formula & space group & case & experiment & method & remark & computed band-gap energy [eV] \\
\hline
ordered AlP0.5As0.5 & P3m1, no. 156 & +1% uniaxial strain parallel to [0001] & - & DFT-PBE & - & 1.26 \\
ordered GaP0.5As0.5 & P3m1, no. 156 & -3% isotropic strain within the (0001) plane & unstrained GaP0.5As0.5 (alloy, F-43m): band gap = 2.0 eV (300 K) & DFT-PBEsol & - & 0.74 \\
hexagonal cadmium selenide & - & -0.8% isotropic strain within the (11-20) plane & unstrained CdSe (α, P63mc): band gap = 1.74 eV (298 K) & PBE+D3(BJ) & - & 0.60 \\
ordered PbZr0.5Hf0.5O3 & P4/mmm, no. 123 & - & - & hybrid DFT (HSE06) & - & 3.52 \\
ordered In0.75Ga0.25Se & - & 2D sheet, uniaxial strain ε_yy = +4.8%, y in-plane and ⊥ shortest lattice vector & - & MS2 & - & 1.39 \\
Pb1 Se2 Sn1 & P4/nmm, no. 129 & - & - & PBE0 & doubtful: the step to a band edge, which was taken from another method's bands, may not hold here & 0.38 \\
Ag3 Cu3 Sn2 & Pm, no. 6 & +0.75% isotropic strain within the (001) plane & - & vdW-DF-C09 & - & 0.00 \\
Ge4 Mo3 Si4 V1 & Imm2, no. 44 & +2.4% (001) biaxial strain, out-of-plane dimension fixed & - & DFT-PBEsol & - & 0.00 \\
Si5Ge3 & P-43m & -1% biaxial strain in the (110) plane & - & DFT-PBEsol & - & 0.25 \\
Cu2 Ga1 O4 Sc1 & P-3m1, no. 164 & - & - & DFT (LDA) & - & 1.07 \\
Ge1 Se3 Zn2 & P3m1, no. 156 & - & - & GW (G0W0 from PBE) & - & 1.59 \\
Al1 As3 Ga3 N1 & Pm, no. 6 & - & - & DFT (LDA) & - & 0.00 \\
As1 Sb1 Sn1 Zn1 & R3m, no. 160 & -2% uniaxial strain parallel to [1-100] & - & DFT-PBE & - & 0.00 \\
Ga2 Nb1 O8 Sb1 & Cm, no. 8 & - & - & PBE0 & - & 5.12 \\
Mg1 S6 Zn5 & Cm, no. 8 & +2% uniaxial strain parallel to [001] & - & HSE06@PBE & - & 3.25 \\
CaF2-type cobalt disilicide & - & -3% uniaxial strain parallel to [110] & - & DFT (r2SCAN) & - & 0.00 \\
Al7 Te10 & R32, no. 155 & +0.5% isotropic strain within the (10-10) plane & - & HSE06@PBE & doubtful: the k-points may have missed a band edge, or a crossing of bands & 2.20 \\
magnesite (magnesium carbonate) & - & +3% isotropic strain within the (0001) plane & - & revPBE & - & 5.14 \\
Co2 Fe3 Ni1 & P4/mmm, no. 123 & -3.6% (001) biaxial strain, out-of-plane dimension fixed & - & AM05 & - & 0.00 \\
ordered Al0.25Ga0.75N & P3m1, no. 156 & uniaxially strained by -2.25% along [11-20], zero transverse strain & Al0.25Ga0.75N (alloy, amorphous): optical gap = 4.1 eV (film, from transmission cutoff near 300 nm, UV-visible transmission) & DFT (r2SCAN) & - & 2.83 \\
CdZn3S4 & Pm & on the lattice of CdZn3Se4 & Cd0.25Zn0.75S (alloy, P63mc): band gap = 3.2 eV (film, optical absorption) & revPBE+D3 & - & 1.54 \\
Ag1 Bi1 O2 & P4mm, no. 99 & - & - & DFT (r2SCAN) & doubtful: so small a gap may close between the k-points & 0.09 \\
ordered PtS1.5Se0.5 & P3m1, no. 156 & - & - & r2SCAN+rVV10 & - & 0.41 \\
ordered W0.5Mo0.5SSe & P-6m2, no. 187 & +1% uniaxial strain parallel to [1-100] & W0.5Mo0.5SSe (alloy, P63/mmc): optical gap = 1.74 eV (nanostructure, UV-Vis absorbance) & GFN1-xTB (tight binding) & doubtful: it relaxed to a cell whose proportions differ from the given one's by over 8% & 0.48 \\